| Compound | Space group | Case | measured | Method | Remark | Result |
|---|---|---|---|---|---|---|
| tetragonal ordered Cd$_{0.2}$Zn$_{0.8}$Te | I$\bar{4}$m2 | temperature: 300, mass of: Cd, mass: 65.4 | - | Boltzmann equation in r2SCAN+rVV10, with Cd's mass set to 65.4 | - | off-diagonal share of the phonon thermal conductivity at 300 K from r2SCAN Boltzmann transport with one atomic species assigned a different mass 1.84 %; r2SCAN BTE 4ph share of heat-carrying phonon scattering at T = 300 K with mass substitution on one element 27.4 %; phonon MFP at 50% κ$_L$ accumulation at 300 K from the r2SCAN BTE with the atomic mass of one element modified 171.6 nm; κ$_{ph}$,a (300 K, r2SCAN BTE, modified mass for one atomic species) 9.60 W/(m K); r2SCAN lattice thermal conductivity κ$_{lat}$ in the b direction at 300 K from the Boltzmann transport equation with one element's mass altered 9.60 W/(m K); r²SCAN Boltzmann transport lattice thermal conductivity κ$_{lat}$ along c at 300 K with an artificial mass for one element 6.31 W/(m K) |
| rhombohedral ordered Mg$_{0.25}$Zn$_{0.75}$O | R3m | - | Mg0.25Zn0.75O (alloy, wurtzite, P63mc): band gap = 3.8 eV (film, 300 K, optical absorption) | HSE | - | calculated direct band gap 2.81 eV |
| cubic magnesium orthogermanate | Fd$\bar{3}$m | - | - | Boltzmann equation in r2SCAN | - | relative coherence contribution to the lattice thermal conductivity at 300 K (BTE, r2SCAN) 2.00 %; highest-to-lowest directional ratio of lattice thermal conductivity κ$_l$ at 300 K obtained by solving the BTE with r2SCAN force constants 1.00; minimum over directions of the lattice thermal conductivity κ$_l$ at 300 K from r2SCAN Boltzmann transport 34.25 W/(m K); mean relative spectral width of the phonon modes at 300 K from Boltzmann transport theory at the r²SCAN level 0.76 %; average lattice thermal conductivity at 300 K (r2SCAN) 34.25 W/(m K) |
| Mg3MnO4 | I4/mmm | - | - | r2SCAN+U | - | volume 9.8 A^3/atom |
| tetragonal LiBSe$_2$ | I$\bar{4}$2d | - | - | r2SCAN+rVV10 | - | magnetic moment 0.00 μB/atom |
| monoclinic calcium tellurite | P2$_1$ | - | - | HSE | - | calculated direct band gap 4.42 eV; calculated band gap with SOC 4.41 eV |
| orthorhombic neodymium orthoferrite | Pnma | - | formation enthalpy = -1358 kJ/mol (298.15 K, solid-state electrochemical cells and DSC) | r2SCAN+U | - | enthalpy of formation -2.81 eV atom⁻¹ |
| ZrSiPo | P4/nmm | - | - | r²SCAN | - | volume 24.8 A^3/atom |
| triclinic La$_3$InTe$_6$ | P$\bar{1}$ | - | - | DD-RSH-CAM with spin-orbit coupling | - | calculated DD-RSH-CAM direct–fundamental gap difference E$_g$,dir − E$_g$ 0.00 eV |
| hexagonal KRh$_6$B$_4$ | P6/mmm | - | - | r²SCAN | - | enthalpy of formation -0.19 eV atom⁻¹ |
| orthorhombic HfAsTe | Immm | - | - | Boltzmann equation in r2SCAN | without scattering by electrons; metallic, and in good metals electrons carry most of the heat; the lattice part leaves out scattering by electrons, so may be too high | highest-to-lowest directional ratio of lattice thermal conductivity κ$_l$ at 300 K obtained by solving the BTE with r2SCAN force constants 1.43; minimum over directions of the lattice thermal conductivity κ$_l$ at 300 K from r2SCAN Boltzmann transport 9.72 W/(m K); average lattice thermal conductivity at 300 K (r2SCAN) 12.31 W/(m K) |
| tetragonal cadmium diphosphide | I4$_1$22 | - | - | r2SCAN+rVV10 | - | bulk elastic modulus 56 GPa |
| orthorhombic PbZn$_2$SnN$_4$ | Pmn2$_1$ | - | - | HSE | - | κ$_L$ along a at 300 K (HSE06, BTE) 34.83 W/(m K); κ$_L$ along b at 300 K (BTE, HSE06) 27.29 W/(m K); lattice thermal conductivity along the c axis at 300 K (BTE, HSE06) 31.67 W/(m K); mean free path above which phonons carry half of the heat at 300 K (Boltzmann transport, HSE06) 313.1 nm; directionally averaged lattice thermal conductivity κ$_L$ of the isotopically pure crystal at 300 K from the HSE06 phonon BTE 33.77 W/(m K); Γ$_{4ph}$/Γ$_{total}$ of heat-carrying modes (300 K, BTE, HSE06) 4.3 % |
| hexagonal BaLa$_3$Se$_4$ | P6$_3$/mmc | - | - | r2SCAN+rVV10 | - | volume 29.8 A^3/atom |
| shandite-type Ni$_3$Tl$_2$S$_2$ | - | - | - | r2SCAN+rVV10 | - | volume 16.9 A^3/atom |
| monoclinic Zr$_4$N$_3$ | C2/m | - | - | r²SCAN | - | bulk elastic modulus 210 GPa |
| monoclinic Y$_6$As$_5$(10$\bar{1}$) slab | C2/m | - | - | r²SCAN | - | work function φ 3.37 eV |
| tetragonal YAgTe$_2$ | P$\bar{4}$2$_1$m | - | - | r2SCANh, of the electrons alone, at long wavelengths | - | n$_{max}$ − n$_{min}$ 0.137; refractive index 2.968 |
| cubic nickel germanate | Fd$\bar{3}$m | - | - | r2SCAN+U | without scattering by spins | r2SCAN+U phonon thermal conductivity in the a direction at 300 K from Boltzmann transport theory 35.75 W/(m K); lattice thermal conductivity along the b axis at 300 K (BTE, r2SCAN+U) 35.75 W/(m K); κ$_{ph}$ ∥ c (300 K, BTE, r2SCAN with Hubbard U) 35.75 W/(m K); lattice thermal conductivity along the most conductive direction at 300 K (BTE, r2SCAN+U) 35.75 W/(m K); average κ$_L$ at 300 K without isotope scattering (r2SCAN+U, phonon BTE) 36.97 W/(m K) |
| monoclinic GaSiO$_3$ | C2/c | - | - | r²SCAN | - | shear modulus G 28 GPa; tensile modulus 73 GPa |
| GdSbTe3 | R3m | - | - | HSE | - | calculated direct band gap 1.22 eV |
| YMgIn | P63/mmc | - | - | r²SCAN | - | magnetic moment 0.00 μB/atom |
| ErFe2Al | P63/mmc | - | - | r²SCAN | - | shear modulus G 51 GPa; tensile modulus 130 GPa |
| rhombohedral tin disulfide | R$\bar{3}$m | - | - | full matrix elements in PBEsol, on HSE06's bands | not converged | electron mobility μ$_e$ (full matrix elements) 98 cm² V⁻¹ s⁻¹ |
| BiInS3 | Pnma | temperature: 600, bands: hse06, carriers: holes, doping: 19 | - | derived from AMSET without the carriers' screening of phonons (r2SCAN's bands fitted to HSE06's, with spin-orbit coupling), and from the phonons' Boltzmann equation (r2SCAN+rVV10) | - | peak p-type ZT at 600 K with the lattice thermal conductivity scaled from 300 K 0.336 |
| chalcopyrite magnesium germanium arsenide | - | - | - | HSE06 with spin-orbit coupling | - | minimum direct gap minus fundamental gap from HSE06 with spin-orbit coupling 0.00 eV; E$_g$(HSE06) − E$_g$(HSE06+SOC) 0.06 eV |
| hexagonal K$_3$Se$_2$S | P$\bar{6}$2m | - | - | AMSET without the carriers' screening of phonons (r2SCAN's bands fitted to HSE06's, with spin-orbit coupling) | - | POP share of the total electron scattering rate at 600 K (pure crystal) 96 %; n-type power factor anisotropy at 600 K (AMSET, best-axis peak over worst-axis value at the same doping) 1000; AMSET power factor at 600 K and optimal electron doping along the most favourable axis 18.0 μW/(cm K²); n-type electrical conductivity from AMSET at a carrier density of 10¹⁹ cm⁻³ and T = 600 K 12 S/cm; μ$_e$ (n = 10¹⁹ cm⁻³, 600 K, AMSET) 7 cm² V⁻¹ s⁻¹ |
| orthorhombic lithium iron silicate | Pmn2$_1$ | - | - | r2SCAN+U, with HSE06's ε∞ | - | total (electronic + ionic) dielectric constant 6.7 |
| orthorhombic MgScCrS$_4$ | Imma | - | - | r²SCAN | - | enthalpy of formation -1.63 eV atom⁻¹ |
| Al4GeSb2Te | I-42m | temperature: 300, mass of: Ge, mass: 118.7 | - | Boltzmann equation in r2SCAN+rVV10, with Ge's mass set to 118.7 | - | off-diagonal share of the phonon thermal conductivity at 300 K from r2SCAN Boltzmann transport with one atomic species assigned a different mass 0.40 %; r2SCAN BTE 4ph share of heat-carrying phonon scattering at T = 300 K with mass substitution on one element 12.7 %; phonon MFP at 50% κ$_L$ accumulation at 300 K from the r2SCAN BTE with the atomic mass of one element modified 273.5 nm; κ$_{ph}$,a (300 K, r2SCAN BTE, modified mass for one atomic species) 29.27 W/(m K); r2SCAN lattice thermal conductivity κ$_{lat}$ in the b direction at 300 K from the Boltzmann transport equation with one element's mass altered 29.27 W/(m K); r²SCAN Boltzmann transport lattice thermal conductivity κ$_{lat}$ along c at 300 K with an artificial mass for one element 27.17 W/(m K) |
| monoclinic lithium zirconate | - | - | - | PBE0 | - | magnetic moment 0.00 μB/atom |
| monoclinic CsTe$_4$ | P2$_1$/c | - | - | r²SCAN | - | bulk elastic modulus 13 GPa |